Simulation summary

In experiments on unstrained Zr0.5Ti0.5O2 (alloy, Pbcn), the highest zone-centre phonon is 799 cm⁻¹ (Raman spectroscopy). We ran CHGNet 0.3.0 (machine-learned potential) on ordered Zr0.5Ti0.5O2 (No. 119) (ε = +3% along [001], all other strain components zero) (remark: without LO-TO splitting) and found that its ω_max(Γ) is 567 cm⁻¹. When ordered WS1.75Te0.25 (No. 156) (ε = +3% along [11-20], all other strain components zero) is calculated with PBE+D3(BJ), the average nearest-neighbor distance ⟨dNN⟩ is 2.434 Å, the shortest W nearest-neighbour distance is 2.398 Å and the longest W bond length in the first coordination shell is 2.715 Å. We ran DFT-PBEsol on PdRu (No. 123) (same cell size and shape as NiRu) and found that its θD from elastic constants is 574.1 K. As measured, unstrained Ba3Cd2As4 (C2/m) has a volume of 29.56 Å³/atom (296 K, diffraction). When Ba3Cd2As4 (C2/m) (-0.5% biaxial strain in the (100) plane) is calculated with DFT-PBE, the mean atomic volume is 30.3 A^3/atom.